DFT results

Compound & Symmetry & System & Theory & Remark & Result & measured \\
\hline
SiTe$_2$ & P$\bar{3}$m1, trigonal & same cell size and shape as VTe$_2$ & PBE+D3(BJ) & - & lowest zone-centre optic mode frequency (negative when imaginary) 88.53 cm-1 & - \\
Li$_2$PTaO$_6$ & R3, rhombohedral & - & LDA & - & average electron effective mass 1.35 m₀ & - \\
TiCu & Amm2, orthorhombic & uniaxial [100] strain of -1% & PBEsol & - & calculated VBM–CBM gap 0.00 eV & - \\
Nb4AsP3 & C2 & +4.5% shear strain between [001] and [010] & r2SCAN & - & mean nearest-neighbour distance 2.528 angstrom; minimum first-shell coordination distance d$_{min}$ of Nb 2.507 angstrom; longest Nb bond length in the first coordination shell 2.619 angstrom & - \\
NbWCN & P3m1, trigonal & - & PBEsol & - & volume 10.6 Å³ per atom & - \\
SnS$_2$ & I$\bar{4}$2d, tetragonal & - & LDA & - & volume 25.2 Å³ per atom & - \\
ZrTa$_2$WC$_4$ & Cmmm, orthorhombic & - & PBE & - & DOS near E$_F$ (about ±0.2 eV) 0.307 states/eV per atom & - \\
MnHg & P4/mmm & on the lattice of PdHg & r2SCAN & - & compression modulus 102 GPa & - \\
ScSi$_2$NbO$_8$ & I$\bar{4}$m2, tetragonal & - & MACE-MPA-0 (machine-learned potential) & without LO-TO splitting & top zone-centre optical mode 977 cm-1 & - \\
Tl2Al2SSe3 & P3m1 & -0.8% uniaxial strain along [1-100] & HSE06 & - & calculated lowest direct bandgap 1.338 eV & - \\
Y$_2$ScGaN$_4$ & P2/m, monoclinic & - & r2SCAN & - & Hill-averaged shear modulus G$_H$ 99.92 GPa; modulus of elasticity (Hill average) 253.0 GPa; Poisson's ratio (Voigt–Reuss–Hill average) 0.266; polycrystalline P-wave velocity 7.399 km s⁻¹; isotropic aggregate V$_S$ 4.177 km s⁻¹ & - \\
CrMoO$_6$ & Pmm2, orthorhombic & - & PET-OMat-S (machine-learned potential) & - & volume 15.2 Å³ per atom & - \\
Si$_2$CGe & Cm, monoclinic & -0.5% biaxial strain parallel to (001) & rVV10 & - & DOS near E$_F$ (about ±0.2 eV) 0.382 states/eV per atom; average in-plane stress (tensile positive) -0.361 GPa & - \\
HfGeO4 & P-421m & - & PBEsol & - & lowest zone-centre optic mode frequency (negative when imaginary) 91.19 cm-1; average electronic part of the relative permittivity 4.714; directionally averaged long-wavelength refractive index 2.171; refractive index difference n$_e$ − n$_o$ 0.117 & - \\
wurtzite LiF & P6$_3$mc, hexagonal & - & HSE06@PBE & - & calculated VBM–CBM gap 9.68 eV & LiF (NaCl structure, Fm-3m): band gap 13.6 eV \\
SbSI & Pnma, orthorhombic & +1% biaxial strain parallel to (001) & MACE-MPA-0+D3(BJ) (machine-learned potential) & - & elastic strain energy 0.802 meV per atom; average in-plane stress (tensile positive) 0.427 GPa & - \\
YNbO4 & P-4m2 & - & SevenNet-l3i5 (machine-learned potential) & - & lowest zone-centre optic mode frequency (negative when imaginary) -203.5 cm-1 & - \\
Sc$_5$In$_2$N$_7$ & C2/m, monoclinic & -0.75% biaxial strain parallel to (001) & r2SCAN & - & volume 11.7 Å³ per atom & - \\
Be$_3$ZnS$_2$Se$_2$ & R3m, rhombohedral & - & PET-OMat-S (machine-learned potential) & - & enthalpy of formation -0.84 eV/atom & - \\
MgZnSSe & P3m1, trigonal & +2% biaxial strain parallel to (0001) & HSE06@PBE & - & calculated VBM–CBM gap 2.54 eV & - \\
CuAlTe$_2$ & P3m1, trigonal & - & PBEsol & - & length of lattice vector a 4.234 angstrom; lattice parameter c 6.960 angstrom; ρ 5.314 g/cm³; mean nearest-neighbour distance 2.550 angstrom; minimum first-shell coordination distance d$_{min}$ of Al 2.550 angstrom; longest Al bond length in the first coordination shell 2.721 angstrom & CuAlTe2 (chalcopyrite, I-42d): density 5.5 g/cm³ \\
Cs$_2$Ca$_2$Cl$_5$Br & Cmmm, orthorhombic & - & r2SCAN & - & calculated lowest direct bandgap 5.836 eV & - \\
wurtzite ZnTe & P63mc & - & LDA & - & volume 27.9 Å³ per atom & volume 27.59 Å³/atom (diffraction) \\
Ag$_2$PbSnS$_5$ & P3m1, trigonal & - & MACE-MPA-0 (machine-learned potential) & doubtful: it includes the strain energy of another functional's geometry & enthalpy of formation -0.13 eV/atom & - \\